Calculated properties

Crystal  Space group  Case  Method  Remark  Result  experiment
BaAg2S2  No. 164  -  HSEsol  -  calculated smallest direct gap 1.863 eV  -
K2TaNbO6  No. 225  under 2.5 GPa pressure  HSE06@PBE  -  calculated band gap 3.73 eV  KTa0.5Nb0.5O3 (alloy) at ambient pressure: band gap 3.6 eV
Ni3Sn-type La3Al  P63/mmc  -  GGA-PBE  -  density 5.954 g/cm³; mean distance to the nearest neighbour 3.308 Å; lattice constant a 7.228 Å; lattice constant c 5.470 Å; mean distance from the La site to its 12 nearest neighbours 3.548 Å  density 5.971 g/cm³ (hexagonal, X-ray density), a = 7.25 Å (polycrystal, X-ray diffraction)
Si2Bi3PO14  No. 1  -  GGA-PBEsol  -  mean electron effective mass 0.62 m_e  -
SrPbTi2O6  No. 25  -  GGA-PBEsol  -  shear modulus (Hill average) 74.65 GPa; Young's modulus (Hill average) 187.4 GPa  -
Pb4SSeTe2  Pm  -  r2SCAN+rVV10  -  hole mass (harmonic mean over directions) 0.179 m_e  -
CuZnO2  No. 166  -  GGA-PBEsol  -  volume 9.5 Å³/atom  -
ZrPtS2Se2  No. 12  -1% isotropic strain within the (100) plane  PBE+D3(BJ)  -  energy relative to the unstrained cell 1.736 meV/atom; mean in-plane stress, positive in tension -1.228 GPa  -
Sc3InN4  No. 166  -  GGA-PBE  doubtful: it includes the strain energy of another functional's geometry  formation energy -1.57 eV/atom  -
PtCuAl3  No. 156  -  EAM (force field)  doubtful: it relaxed to a cell whose proportions differ from the given one's by over 8%  elastic constant C44 21.77 GPa; Poisson's ratio (Hill average) 0.431; longitudinal speed of sound in a polycrystal 3.818 km/s; transverse speed of sound in a polycrystal 1.329 km/s; elastic Debye temperature 179.2 K  -
TiAu  No. 51  under 9 GPa pressure  GGA-PBE  -  net magnetic moment 0.24 μB/atom  -
RbKMg2F6  No. 123  -  SevenNet-l3i5 (machine-learned potential)  -  shear modulus (Hill average) 41.42 GPa; Young's modulus (Hill average) 102.4 GPa; elastic constant C11 115.7 GPa; elastic constant C12 39.66 GPa; elastic constant C13 39.02 GPa; elastic constant C33 115.6 GPa  -